First-principles data

With PBEsol, we obtain for a substitutional Cl impurity at the O site (4-fold site) in hexagonal La₂O₃ (site fraction 1/18) a unit-cell parameter a of 3.972 angstrom, a lattice parameter c of 6.046 angstrom, a mean dopant-site bond length (CN = 4) of 2.718 angstrom and a lattice volume change on a per-atom basis of 3.486 %. Calculations on Sn substituting for Ga (site 1 of 4) in Ga4Al4As3Sb5 (P1) (1 in 8) with PBE yield a unit-cell parameter a of 4.323 angstrom, a b-axis length of 7.408 angstrom, a lattice parameter c of 14.70 angstrom, a mean dopant-site bond length (CN = 4) of 2.812 angstrom and a lattice volume change on a per-atom basis of 1.779 %. With PBEsol, we obtain for matlockite-type BaFI a unit-cell parameter a of 4.613 angstrom, a lattice parameter c of 7.897 angstrom, a D_calc of 5.598 g cm⁻³, a mean nearest-neighbor separation of 2.969 angstrom and a separation of the closest pair of atoms of 2.675 angstrom. When BaFI (P4/nmm) is measured, a = 4.66, c = 7.95 Å (E0_1 type). When BaFI (P4/nmm) is measured, the density is 5.45 g/cm³ (Eu-doped). With PBEsol, we obtain for a substitutional Ni impurity at the Pt site in half-Heusler BiPtLu (#216) (12.5% Ni doping) a unit-cell parameter a of 6.551 angstrom, a mean dopant-site bond length (CN = 8) of 2.785 angstrom and a lattice volume change on a per-atom basis of -1.365 %. Calculations on orthorhombic SnS (#62) (ε_biaxial = +2.4%, strain plane (100)) with rVV10 yield a unit-cell parameter a of 11.33 angstrom, a b-axis length of 4.162 angstrom and a lattice parameter c of 4.541 angstrom. Measurements on SnS (Pnma) find a = 11.19, b = 3.98, c = 4.33 Å (295 K, synchrotron powder XRD, on the paper's own axes). With PBE, we obtain for a substitutional C impurity at the N site (site 1 of 4) in orthorhombic GaInSc₂N₄ (#25) (site fraction 1/16) a unit-cell parameter a of 3.220 angstrom, a b-axis length of 4.553 angstrom, a lattice parameter c of 6.344 angstrom, a mean dopant-site bond length (CN = 6) of 2.285 angstrom and a lattice volume change on a per-atom basis of 0.756 %. Calculations on a substitutional Li impurity at the Zn site in orthorhombic AlGaZnO₄ (#74) (site fraction 1/4) with PBEsol yield a unit-cell parameter a of 5.749 angstrom, a b-axis length of 5.848 angstrom, a lattice parameter c of 8.237 angstrom, a mean dopant-site bond length (CN = 4) of 1.969 angstrom and a lattice volume change on a per-atom basis of -0.507 %. With PBE, we obtain for Ga5PAs4 (I-4) a unit-cell parameter a of 9.005 angstrom and a lattice parameter c of 5.698 angstrom. Calculations on a substitutional Li impurity at the Mg site in trigonal ZnCdMgO₃ (#156) (site fraction 1/4) with PBE yield a unit-cell parameter a of 3.360 angstrom, a lattice parameter c of 8.413 angstrom, a mean dopant-site bond length (CN = 4) of 2.055 angstrom and a lattice volume change on a per-atom basis of -0.390 %. Calculations on a substitutional Ca impurity at the Ba site in tetragonal MnBaGe (#129) (12.5% Ca doping) with LDA yield a unit-cell parameter a of 3.943 angstrom, a lattice parameter c of 9.611 angstrom, a mean dopant-site bond length (CN = 4) of 2.977 angstrom and a lattice volume change on a per-atom basis of -3.910 %. With PBEsol, we obtain for a substitutional Hf impurity at the Ti site (site 1 of 2) in monoclinic W₃Ti₃C₅ (#8) (site fraction 1/9) a unit-cell parameter a of 5.273 angstrom, a b-axis length of 9.138 angstrom, a lattice parameter c of 5.299 angstrom, a mean dopant-site bond length (CN = 5) of 2.186 angstrom and a lattice volume change on a per-atom basis of 1.313 %. With PBEsol, we obtain for AlB5N6 (R3) a unit-cell parameter a of 4.592 angstrom and a lattice parameter c of 12.97 angstrom. Calculations on C substituting for N (site 2 of 8) in SnGe2Si3N8 (Pm) (4.17% C) with PBEsol yield a unit-cell parameter a of 7.924 angstrom, a b-axis length of 3.041 angstrom, a lattice parameter c of 8.029 angstrom, a mean dopant-site bond length (CN = 3) of 1.826 angstrom and a lattice volume change on a per-atom basis of 0.988 %. Calculations on rhombohedral AlGaIn₃As₅ (#160) with PBEsol yield a unit-cell parameter a of 4.189 angstrom, a lattice parameter c of 51.37 angstrom, a D_calc of 5.207 g cm⁻³, a mean nearest-neighbor separation of 2.525 angstrom and a separation of the closest pair of atoms of 2.449 angstrom. With r2SCAN, we obtain for C substituting for As (site 2 of 2) in Ga3As2Sb (P3m1) (12.5% C) a unit-cell parameter a of 4.025 angstrom, a lattice parameter c of 10.03 angstrom, a mean dopant-site bond length (CN = 4) of 2.061 angstrom and a lattice volume change on a per-atom basis of -5.313 %. With PBEsol, we obtain for 8H-SiC (P63mc) a unit-cell parameter a of 3.081 angstrom and a lattice parameter c of 20.15 angstrom. Measurements on it find a = 3.079, c = 20.147 Å (8H, 300 K). With r2SCAN, we obtain for rhombohedral ZnCdO₂ (#160) a unit-cell parameter a of 3.373 angstrom, a lattice parameter c of 17.08 angstrom, a D_calc of 6.210 g cm⁻³, a mean nearest-neighbor separation of 2.021 angstrom and a separation of the closest pair of atoms of 1.938 angstrom. With PBEsol, we obtain for a substitutional O impurity at the N site (site 4 of 6) in orthorhombic Al₃Sc₂GaN₆ (#38) (site fraction 1/12) a unit-cell parameter a of 4.296 angstrom, a b-axis length of 4.263 angstrom, a lattice parameter c of 12.60 angstrom, a mean dopant-site bond length (CN = 6) of 2.181 angstrom and a lattice volume change on a per-atom basis of 0.317 %. With PBE+D3(BJ), we obtain for beta-GaTe a unit-cell parameter a of 4.073 angstrom, a lattice parameter c of 16.65 angstrom, a D_calc of 5.478 g cm⁻³, a mean nearest-neighbor separation of 2.563 angstrom and an average layer spacing d_avg of 8.327 angstrom. Measurements on it find a = 4.06, c = 16.96 Å (GaS type). Measurements on GaTe (monoclinic, C2/m) find a density of 5.44 g/cm³. With PBEsol, we obtain for a substitutional In impurity at the Si site (next to 3 C) in rhombohedral GeSi₂C₂ (#160) (8.33% In doping) a unit-cell parameter a of 3.257 angstrom, a lattice parameter c of 41.81 angstrom, a mean dopant-site bond length (CN = 3) of 2.202 angstrom and a lattice volume change on a per-atom basis of 3.519 %. With PBEsol, we obtain for tetragonal NbTaTe₈ (#89) a unit-cell parameter a of 6.476 angstrom and a lattice parameter c of 6.772 angstrom. With r2SCAN, we obtain for Pb substituting for Sn in KSnO3 (P4mm) (25% Pb) a unit-cell parameter a of 3.805 angstrom, a lattice parameter c of 5.847 angstrom, a mean dopant-site bond length (CN = 5) of 2.120 angstrom and a lattice volume change on a per-atom basis of 2.435 %. Calculations on Zn substituting for B in BAlSb2 (P-4m2) (12.5% Zn) with PBE yield a unit-cell parameter a of 4.069 angstrom, a lattice parameter c of 5.946 angstrom, a mean dopant-site bond length (CN = 4) of 2.658 angstrom and a lattice volume change on a per-atom basis of 2.294 %. With PBEsol, we obtain for Ga2AlAs3 (P3m1) a unit-cell parameter a of 4.023 angstrom, a lattice parameter c of 9.849 angstrom, a D_calc of 4.706 g cm⁻³, a mean nearest-neighbor separation of 2.461 angstrom and a separation of the closest pair of atoms of 2.459 angstrom. Calculations on rhombohedral Ni₂CoRuSi₈ (#166) with PBE yield a unit-cell parameter a of 3.842 angstrom, a lattice parameter c of 38.42 angstrom, a D_calc of 5.091 g cm⁻³, a mean nearest-neighbor separation of 2.345 angstrom and an average bond length from Ni to its 8 closest atoms of 2.362 angstrom. Calculations on a substitutional Si impurity at the Sb site (3-fold site) in orthorhombic Sb₂SSeI₂ (#31) (site fraction 1/8) with PBE+D3(BJ) yield a unit-cell parameter a of 4.039 angstrom, a b-axis length of 8.565 angstrom, a lattice parameter c of 10.28 angstrom, a mean dopant-site bond length (CN = 3) of 2.287 angstrom and a lattice volume change on a per-atom basis of -0.600 %. With PBE, we obtain for Au2InSnSb2 (R3m) a unit-cell parameter a of 4.910 angstrom and a lattice parameter c of 22.66 angstrom. With PBE, we obtain for Ge3Si5 (Pm) a unit-cell parameter a of 6.820 angstrom, a b-axis length of 3.950 angstrom and a lattice parameter c of 6.826 angstrom. Calculations on Pb substituting for Mo in Mo (Im-3m) (6.25% Pb) with PBE yield a unit-cell parameter a of 3.191 angstrom, a mean dopant-site bond length (CN = 8) of 2.838 angstrom and a lattice volume change on a per-atom basis of 2.826 %. With PBEsol, we obtain for orthorhombic PdTiSi₂ (#31) a unit-cell parameter a of 3.911 angstrom, a b-axis length of 5.724 angstrom, a lattice parameter c of 5.042 angstrom, a D_calc of 6.193 g cm⁻³, a mean nearest-neighbor separation of 2.529 angstrom and a separation of the closest pair of atoms of 2.508 angstrom. Calculations on a substitutional Ag impurity at the Mg site in tetragonal MgTe (#139) (+1.5% (001) epitaxial strain, dopant fraction 1/16) with PBEsol yield a unit-cell parameter a of 4.239 angstrom, a lattice parameter c of 5.849 angstrom, a mean dopant-site bond length (CN = 6) of 2.980 angstrom and a lattice volume change on a per-atom basis of -0.228 %. With PBEsol, we obtain for tetragonal CdMg₂O₃ (#139) a unit-cell parameter a of 3.145 angstrom and a lattice parameter c of 13.21 angstrom.